rhombohedral Na3Ho3TeS8 (R-3m, rhombohedral) by r²SCAN → average volume per atom 23.8 Å^3/atom
monoclinic BiTcO4F (C2/m, monoclinic) by r²SCAN → average volume per atom 17.0 Å^3/atom
hexagonal Mg15Ti (P-6m2, hexagonal) by r²SCAN → average volume per atom 22.2 Å^3/atom
monoclinic HfSnS4 (P2/m, monoclinic) by r²SCAN+rVV10 → average volume per atom 22.9 Å^3/atom
ScZr3Sn2 (P-4m2) by r²SCAN → average volume per atom 23.1 Å^3/atom
monoclinic Pt5Ge (C2/m, monoclinic) by r²SCAN → average volume per atom 15.3 Å^3/atom
monoclinic Ce2TaS6 (P2_1/c, monoclinic) by r²SCAN → average volume per atom 22.4 Å^3/atom
triclinic La3Mo14O30 (P1, triclinic) by r²SCAN+U → average volume per atom 12.4 Å^3/atom
monoclinic Y2CoZn3 (Cm, monoclinic) by r²SCAN → average volume per atom 19.1 Å^3/atom
PdHBr4 (C2/c) by r²SCAN+rVV10 → average volume per atom 27.8 Å^3/atom
orthorhombic BaMgS2 (Cmcm, orthorhombic) by r²SCAN+rVV10 → average volume per atom 26.0 Å^3/atom
shandite Rh3Sn2S2 (R-3m, rhombohedral) by r²SCAN → average volume per atom 17.8 Å^3/atom
triclinic CsGe2SbCl8 (P-1, triclinic) by r²SCAN+rVV10 → average volume per atom 30.9 Å^3/atom
monoclinic TlPaBr6 (C2/m, monoclinic) by r²SCAN+rVV10 → average volume per atom 36.6 Å^3/atom
rhombohedral Li2ReO3 (R-3c, rhombohedral) by r²SCAN → average volume per atom 8.8 Å^3/atom; vs lab value: Li2ReO3 (R3c): volume 8.79 Å³/atom (diffraction)
monoclinic SrGdAgS3 (C2/m, monoclinic) by r²SCAN → average volume per atom 23.6 Å^3/atom